Simulation summary

DFT-r2SCAN run on Fe6CoGe (R-3m, #166) finished: formation energy from the elements = -0.1 eV atom⁻¹
DFT-r2SCAN run on V12NiGa3 (Pmmm) finished: V/N = 13 A^3/atom
DFT-r2SCAN run on LiCo2Ga (I4/mmm, #139) (remark: the magnetic order is undecided) finished: magnetic moment per atom = 0.7 Bohr magnetons per atom
DFT-r2SCAN run on Rb2InGe4As7 (Cm, #8) finished: mass per unit volume = 4.54 g/cc, E_compound − E_competing phases = 38 meV/atom, cohesive energy = 3.09 eV atom⁻¹, density of states at the Fermi energy = 0.08 per eV per atom
DFT-r2SCAN run on (001) Ni5SiS2 surface (I4/mmm, #139) finished: electron work function = 5.3 eV
the RPA on formation and cohesion (on r2SCAN's orbitals) run on FeCoGe4 (I422, #97) (remark: from ferromagnetic hcp Co) finished: ACFDT-RPA formation energy = 0.06 eV atom⁻¹
DFT-r2SCAN run on rooseveltite (bismuth arsenate) finished: lowest formation energy of an A_B + B_A antisite defect pair = 5.20 eV
DFT-r2SCAN run on Zr3GeN (Cmcm) finished: γ (most stable face and termination, N-rich limit) = 1.62 J/m², WF of the most easily formed facet in its most stable termination at the nitrogen-rich chemical potential limit = 3.77 eV
r2SCAN+rVV10 run on Ag8Hg8NiSb7Se16 (P1) finished: V/N = 25 A^3/atom
DFT-r2SCAN run on W5Mo3 (P4/mmm), (001) surface finished: electron work function = 2.9 eV
the study of doping limits (r2SCAN+rVV10, against HSE06's band edges) run on Cd3Te2Se (Cc, #9) finished: n-type dopability limit below the conduction-band minimum (CBM) = -0.508 eV, p-type doping limit relative to the valence band maximum = -0.19 eV
DFT-HSE06 run on PrTeI (Pmmn, #59) finished: mass per unit volume = 4.57 g/cc, E_compound − E_competing phases = 20 meV/atom
DFT-r2SCAN run on Ni2SnP (Pnma, #62) finished: theoretical band gap = 0.0 eV
DFT-HSE06 run on cubic SrHfO3 (Pm-3m) finished: theoretical band gap = 5.4 eV; vs experiment: band gap = 6.1 eV (cubic perovskite)
HSEsol run on Ca2Ti3O8 (C2/m) finished: theoretical band gap = 4.5 eV
r2SCAN+rVV10 run on (101) CaCu surface (Pnma, #62) finished: electron work function = 2.6 eV
r2SCAN+rVV10 run on CaCd2Te3 (Cc, #9) finished: V/N = 37 A^3/atom
DFT-r2SCAN run on GaNb4S8 (F-43m, #216) finished: theoretical band gap = 0.0 eV; vs experiment: band gap = 0.13 eV (cubic lacunar spinel, single crystal, 300 K, infrared reflectivity)
r2SCANh run on YBi3Nb12O36 (Cm, #8) finished: theoretical band gap = 3.5 eV
DFT-r2SCAN run on ThIrPt2B (P4mm, #99) finished: formation energy from the elements = -0.9 eV atom⁻¹
DFT-r2SCAN run on Fe2InO4 (C2/m, #12) finished: maximum local moment m_max = 3.51 Bohr magnetons, spontaneous magnetization = 0.00 T, energy by which FM order is favored over the best competing order = -92 meV per magnetic atom
DFT-r2SCAN run on ZrPd2Al5 (I4/mmm), (114) surface finished: electron work function = 4.5 eV
PBE0 run on Mg15ZrSi16O48 (Cmm2, #35) finished: V/N = 8 A^3/atom
DD-RSH-CAM with spin-orbit coupling run on MgMoN2 (P63/mmc, #194) finished: theoretical difference between the lowest direct and fundamental band gaps (E_dir − E_g) in DD-RSH-CAM = 1.06 eV